{"compound": "Ca2CrRuO6", "space_group": "R-3, rhombohedral", "method": "DFT (r2SCAN)", "formation energy [eV/atom]": -2.42}
{"compound": "KSbS2", "space_group": "R-3m, rhombohedral", "method": "r2SCAN+rVV10", "volume [Å³/atom]": 25.6}
{"compound": "Zr2Fe3Al", "space_group": "R-3m", "system": "double counting: fixed, kelvin: 600", "method": "PBEsol+DMFT at 600 K with a fixed double counting, paramagnetic", "paramagnet's gap by DMFT [eV]": 0.0, "mass enhancement by DMFT": 2.7, "electronic heat capacity coefficient γ by DMFT, per formula unit [mJ/(mol K²)]": 116.4, "paramagnet's largest lasting local moment along one axis by DMFT [μB]": 1.2, "largest instantaneous local moment along one axis by DMFT [μB]": 2.09}
{"compound": "IrZnGe", "space_group": "Pnma, orthorhombic", "method": "DFT (r2SCAN)", "magnetic moment [μB/atom]": 0.00}
{"compound": "Sr2Cu2CoO2Se2", "space_group": "I4/mmm, tetragonal", "method": "r2SCAN linear response, mean field", "mean-field Néel temperature by linear response [K]": 283}
{"compound": "CdAl2Se4", "space_group": "Pc", "lab value": "CdAl2Se4 (I-4): band gap = 3.08 eV (13 K, optical energy gap); CdAl2Se4 (tetragonal, chalcopyrite type, I-4): density = 4.54 g/cm³ (calculated from X-ray cell)", "method": "HSEsol", "calculated least direct gap [eV]": 3.04, "density [g/cm³]": 4.53, "energy above competing phases [meV/atom]": -10}
{"compound": "GdPb3", "space_group": "Pm-3m, cubic", "method": "DFT (r2SCAN)", "largest atomic moment [μB]": 7.18, "magnetisation [T]": 0.00, "size of the spin polarisation at Fermi level [%]": 0.0, "lead of parallel spins over the best other order [meV per magnetic atom]": -19}
{"compound": "calcium copper oxychloride (Ca2CuO2Cl2)", "space_group": "I4/mmm, tetragonal", "lab value": "Néel temperature = 247 K (by neutron diffraction, on a single crystal)", "method": "r2SCAN linear response, Monte Carlo", "Néel temperature by linear response [K]": 237}
{"compound": "PbMnTeO6", "space_group": "P312, trigonal", "method": "DFT (PBE)", "formation energy [eV/atom]": -1.32}
{"compound": "Cu2ZnSiSe4", "space_group": "I-4", "method": "r2SCAN+rVV10", "bulk modulus [GPa]": 75}
{"compound": "Lu3AlO6", "space_group": "P21/c, monoclinic", "method": "DFT (PBE)", "magnetic moment [μB/atom]": 0.00}
{"compound": "Lu2Ni2Ge", "space_group": "Immm", "method": "DFT (r2SCAN)", "bulk modulus [GPa]": 115}